crystal & space group & case & functional & remark & result & expt. \\
\hline
CaMgSi & P4/nmm & - & r2SCAN meta-GGA & - & crystallographic density D_x 2.20 g/cm3; crystal binding energy relative to isolated atoms 3.30 eV atom⁻¹ & - \\
CuGeI₃ & Pm, monoclinic & - & r2SCAN+rVV10 & - & formation energy -0.2 eV atom⁻¹ & - \\
CaNi3Cu2 & P6/mmm & - & r2SCAN meta-GGA & - & formation energy -0.1 eV atom⁻¹ & - \\
Nb₄ZnGe₃ & I4/mcm, tetragonal & - & r2SCAN meta-GGA & - & formation energy -0.4 eV atom⁻¹ & - \\
gold (Au) & - & - & r2SCAN meta-GGA & - & cell volume per atom 18 Å³/atom & volume = 16.96 Å³/atom (diffraction) \\
GaP doped to 10^19.2 cm⁻³ with carbon and heat-treated at 375 °C following growth at 1000 °C in 10^−1.5 bar of hydrogen with the anion chemical potential a fraction 0 of the way from the anion-poor to the anion-rich limit & - & - & VASP (PBEsol) & - & log₁₀ of the hole density in cm⁻³ 19.20; thermal ionisation energy of the acceptor 0.0392 eV; solute supersaturation Δμ 0.823 eV & - \\
ZnSnCl6 & P312 & (2-1-12) surface & r2SCAN+rVV10 & - & specific surface energy 0.2 J m⁻² & - \\
(112̄1)-oriented Y₃PdAg₂In₃ surface & P6̄2m, hexagonal & - & learned potential, on a structure that it relaxed and DFT didn't & - & machine-learning force field (MLFF) adsorption energy ΔE_ads of H at a geometry relaxed only with the MLFF -0.66 eV; machine-learning force field (MLFF) adsorption energy ΔE_ads of N at a geometry relaxed only with the MLFF -1.11 eV; MLIP-predicted adsorption energy difference (H minus N) at the MLIP-optimized geometry without DFT reoptimization 0.45 eV & - \\
YRhP & P6̄2m, hexagonal & - & DFT (PBE) & - & net spin moment 0.0 Bohr magnetons per atom & - \\
platinum on cobalt on ruthenium (0001) at a temperature of 200 °C & - & - & VASP (RPBE) & - & min. ΔE_ex with the 2nd layer 0.45 eV; ν_M–CO (atop) 429 1/cm; temperature for thermal desorption 169 K; Θ_CO 0.00 ML & - \\
Pd₃Hf (Strukturbericht L1_2) at 0.79 on the Hf-richness scale & - & - & PBE surface energies in the Wulff construction & - & percentage of {100} facets 12.2 %; fractional area of the dominant facet family 78.6 % & - \\
(0001)-oriented BaScCu₄ surface & P6/mmm, hexagonal & - & r2SCAN meta-GGA & - & specific surface energy 0.8 J m⁻² & - \\
LiLuS₂ & R3̄m, rhombohedral & - & r2SCAN meta-GGA & - & formation energy -2.1 eV atom⁻¹ & - \\
sample of GaAs with 10^19.3 Cd and 10^18.1 N dopant atoms per cubic centimeter that was grown at 720 °C (anion share 0, hydrogen pressure 10^−1 bar) before annealing at 550 °C & - & - & VASP (PBEsol) & - & log₁₀ of the hole density in cm⁻³ 19.30; log10 of the compensating charge concentration in cm⁻³ 12.72; solute supersaturation Δμ 0.675 eV & - \\
magnesium selenite (MgSeO₃) & R3̄, rhombohedral & (0001) slab & HSE06, with the vacuum from r2SCAN+rVV10 & - & HSE06-calculated ionization energy (IE) 6.42 eV; hybrid-functional (HSE06) electron affinity at the most stable facet 0.81 eV & - \\
K₃WP₃ & Cmce, orthorhombic & - & r2SCAN+rVV10 & the magnetic order is undecided & net spin moment 0.0 Bohr magnetons per atom & - \\